Simulation summary

formula; space group; case; experiment; theory; remark; result
wüstite (FeO); -; +3% uniaxial strain parallel to [111]; unstrained FeO (Fm-3m): volume = 10.12 Å³/atom (298 K, diffraction); DFT (PBEsol); -; volume 9.6 Å³ per atom
PtRh; P4/mmm, #123; -1.6% isotropic strain within the (110) plane; -; optB88-vdW; -; volume 14.8 Å³ per atom
InAsS2; P-6m2; on the lattice of InSbS2; -; DFT (PBEsol); -; calculated band gap 0.00 eV
ScInO3; C2/m, #12; +2% isotropic strain within the (010) plane; -; PET-OMAD-S (machine-learned potential); -; "energy relative to the unstrained cell 8.568 meV/atom; mean in-plane stress, positive in tension 5.387 GPa"
bct Sn; I4/mmm, #139; -; Sn (I41/amd): Poisson's ratio = 0.33 (293 K, annealed), longitudinal speed of sound = 3.32 km/s (293 K, isotropic solid), transverse speed of sound = 1.7 km/s (isotropic); DFT-LDA; -; "elastic constant C13 53.27 GPa; elastic constant C33 69.69 GPa; elastic constant C44 13.82 GPa; Poisson's ratio (Hill average) 0.395; longitudinal speed of sound in a polycrystal 3.173 km/s; transverse speed of sound in a polycrystal 1.322 km/s"
PbTiCa2O6; Fm-3m, #225; -; -; SevenNet-0 (machine-learned potential); -; lowest optical phonon at the zone centre (negative if imaginary) -227.2 cm⁻¹
Cu2Li; P-3m1, #164; -; -; DFT (PBEsol); without LO-TO splitting; top optical phonon 404 cm⁻¹
ordered Sn0.5Ge0.5Se; Pmc21, #26; +2% uniaxial strain parallel to [100]; -; HSE06@PBE; -; calculated band gap 1.03 eV
Sc3InGa2N6; Cm; -1.5% biaxial strain in the (001) plane; -; MACE-MPA-0 (machine-learned potential); -; volume 10.9 Å³ per atom
Co6TaTi; P4/mmm, #123; -; -; SevenNet-0 (machine-learned potential); -; "elastic constant C44 93.97 GPa; Poisson's ratio (Hill average) 0.363; longitudinal speed of sound in a polycrystal 5.207 km/s; transverse speed of sound in a polycrystal 2.415 km/s; elastic Debye temperature 355.5 K"
ZnSiN2; R-3m, #166; -1% isotropic strain within the (0001) plane; -; HSE06@PBE; -; calculated band gap 3.58 eV
W2TaN3; P-62c, #190; (0001) biaxial strain, ε_∥ = +2.4%, ε_⊥ = 0; -; MACE-MPA-0 (machine-learned potential); -; "energy relative to the unstrained cell 31.97 meV/atom; mean in-plane stress, positive in tension 18.39 GPa"